CdZn4SeTe4 (space group R-3m, rhombohedral)
functional: GGA-PBEsol
atomic volume: 22.6 Å^3/atom

BP (space group Fmm2)
functional: rSCAN
remark: doubtful: it includes the strain energy of another functional's geometry
ΔE relative to the ZB phase: 392.1 meV/atom

TiWMoAl (space group F-43m, cubic)
functional: GGA-PBE
bulk modulus B0: 193 GPa

PbHgTe2 (space group P4/mmm), on the lattice of CdHgTe2
functional: GGA-PBEsol
remark: doubtful
density of states within about 0.2 eV of the Fermi energy: 0.409 states/eV per atom
average Fermi velocity: 6.222 10⁵ m/s

Li2GeCrS6 (space group R3, rhombohedral)
functional: PET-OMat-S (machine-learned potential)
atomic volume: 18.4 Å^3/atom

CuGaPCl (space group I212121, orthorhombic), (001) in-plane biaxial strain of -0.5%
functional: GGA-PBE
atomic volume: 21.8 Å^3/atom

zinc blende cadmium(II) selenide (space group F-43m, cubic)
functional: r²SCAN
atomic volume: 29.0 Å^3/atom
measured: CdSe (P63mc): volume = 28.05 Å³/atom (diffraction)

In3Te2S (space group P-3m1, trigonal), (0001) in-plane biaxial strain of +1.5%
functional: MACE-MPA-0 (machine-learned potential)
atomic volume: 28.7 Å^3/atom

TiTaAl4 (space group Amm2, orthorhombic)
functional: GGA-PBEsol
atomic volume: 15.7 Å^3/atom

villiaumite (sodium fluoride)
functional: r2SCAN+D4
calculated minimum direct energy gap: 7.442 eV
measured: band gap = 11.5 eV (approximate)

Ti3CuAl2 (space group P2/m, monoclinic)
functional: EAM (force field)
bulk modulus B0: 100 GPa

GaAl3P2As2 (space group Pm), +0.8% uniaxial strain along [001]
functional: GGA-PBEsol
atomic volume: 21.7 Å^3/atom

karrooite (MgTi2O5) (space group Cmcm), +1% biaxial strain in the (001) plane
functional: GFN1-xTB (tight binding)
calculated minimum direct energy gap: 1.772 eV
measured: unstrained MgTi2O5 (pseudobrookite, Cmcm): band gap = 3.4 eV

lanthanum lutetium oxide (LaLuO3) (space group C2/m, monoclinic), under uniaxial strain of -0.75% in the [010] direction
functional: GGA-PBE
remark: doubtful
mh* (harmonic average over directions): 2.181 mₑ

Ca4P2O (space group I4/mmm, tetragonal)
functional: rev-vdW-DF2
mh* (harmonic average over directions): 0.508 mₑ

InBSb2 (space group R3m, rhombohedral), 3 GPa
functional: r²SCAN
atomic volume: 25.0 Å^3/atom

ScAl4GaN6 (space group P3m1)
functional: GW (G0W0 from PBE)
calculated band gap: 4.29 eV

trirutile-type lithium hexafluorotitanate, under uniaxial strain of -1% in the [100] direction
functional: GGA-PBE
remark: without LO-TO splitting
highest Γ-point phonon frequency: 674 1/cm

barium monoxide (BaO) (space group P4/nmm, tetragonal)
functional: rev-vdW-DF2
average electron effective mass: 0.41 mₑ
measured: BaO (phase not stated): electron mass = 0.59 m_e (600 K, Hall mobility)

Pb2SeTe (space group R-3m)
functional: PET-MAD-S 1.6 (machine-learned potential)
lowest zone-centre optic mode frequency (negative when imaginary): 34.83 1/cm

CdMnSeTe (space group Cm)
functional: SevenNet-l3i5 (machine-learned potential)
formation energy: -0.40 eV per atom

TiTaWVC2 (space group Pm, monoclinic), under uniaxial strain of +1.5% in the [100] direction
functional: MACE-MPA-0 (machine-learned potential)
E_strain: 2.491 meV/atom
stress along the uniaxial loading direction (positive for tension): 4.268 GPa

Ba2HgCuO4 (space group P4/mmm, tetragonal), +2.4% biaxial strain in (100), no Poisson relaxation
functional: PET-OMat-S (machine-learned potential)
E_strain: 9.427 meV/atom
average in-plane stress (σxx + σyy)/2 (tensile > 0): 3.187 GPa

h-BN (space group P63/mmc), +1.12% shear strain between [11-20] and [1-100]
functional: rev-vdW-DF2
mean nearest-neighbour (NN) spacing: 1.445 Å
minimum distance from N to its nearest neighbors: 1.445 Å
maximum first-shell N–neighbour separation r_max: 1.453 Å

SiO2 (space group I-4m2), +1.5% biaxial strain in the (100) plane, other dimensions held
functional: GGA-PBEsol
average electron effective mass: 0.63 mₑ
measured: SiO2 (amorphous): electron mass = 0.5 m_e (film, tunnelling effective mass, thermally grown thin oxide, Fowler-Nordheim tunnelling)

rutile (titania), (001) in-plane biaxial strain of +1%
functional: revPBE
lowest zone-centre optic mode frequency (negative when imaginary): -155.7 1/cm
average electronic part of the relative permittivity: 7.743
long-wavelength refractive index n∞ averaged over polarisation directions: 2.783
measured: unstrained TiO2 (rutile, P42/mnm): electronic permittivity = 7.37 (weighted mean over directions), refractive index = 2.616 (at 589 nm, lower of two principal indices)

manganese(II) telluride (MnTe) (space group P63/mmc, hexagonal), 0.5 GPa
functional: GGA-PBEsol
average Fermi velocity: 3.262 10⁵ m/s
max. atomic spin moment ms: 3.702 μB
measured: MnTe (NiAs type, P63/mmc) at ambient pressure: ordered moment = 5 μB (for Mn)

3C-barium ruthenium trioxide
functional: r²SCAN
calculated density: 7.293 g/cm3
mean nearest-neighbour (NN) spacing: 2.179 Å
unit-cell edge length a: 4.025 Å
mean distance between the barium site and the 12 closest atoms: 2.846 Å
measured: a = 4.006 Å (powder X-ray diffraction)

B4N3P (space group Cm, monoclinic), (001) in-plane biaxial strain of +1.5%
functional: GGA-PBEsol
lowest zone-centre optic mode frequency (negative when imaginary): 291.0 1/cm
average electronic part of the relative permittivity: 6.709
long-wavelength refractive index n∞ averaged over polarisation directions: 2.590

BaTi2HfO6 (space group R32, rhombohedral)
functional: GGA-PBEsol
density of states within about 0.2 eV of the Fermi energy: 0.413 states/eV per atom
spin polarisation near the Fermi level: 36.49 %
max. atomic spin moment ms: 0.581 μB

MoSi2-type Au2Al
functional: AM05
density of states within about 0.2 eV of the Fermi energy: 0.238 states/eV per atom
average Fermi velocity: 11.55 10⁵ m/s
ħω_p (directional average): 7.440 eV
unscreened plasma energy in the basal plane: 7.915 eV
Drude ħω_p (c-axis component): 6.383 eV
ρ0λ averaged over transport directions: 10.94 10⁻¹⁶ Ω m²

TiTaCo6 (space group P4/mmm), +1% uniaxial strain along [100]
functional: EAM (force field)
E_strain: 0.407 meV/atom
stress along the uniaxial loading direction (positive for tension): 1.049 GPa